Simulation summary

PBEsol gives trigonal CaZnO2 (#156) (+2% (0001) biaxial strain, out-of-plane dimension fixed) an avg. NN distance r_NN of 2.269 Å, a distance from oxygen to the closest atom in its first coordination shell of 2.226 Å and a longest O bond length in the first coordination shell of 2.371 Å. RPBE predicts that anatase HfO2 has a mean atomic volume of 15 Å3/atom. Measurements on HfO2 (P21/c) find a volume of 11.53 Å³/atom (diffraction). HSE03 predicts that a 2D slab of SnSSe has a calculated energy band gap of 1.5 eV. MACE-MPA-0 (machine-learned potential) predicts that monoclinic Hf2NbTi3C6 (#12) ((001) plane strained biaxially by -2.4%) has an E(ε) − E(0) of 26.50 meV atom⁻¹ and a mean in-plane stress σ_∥ (positive = tensile) of -16.57 GPa.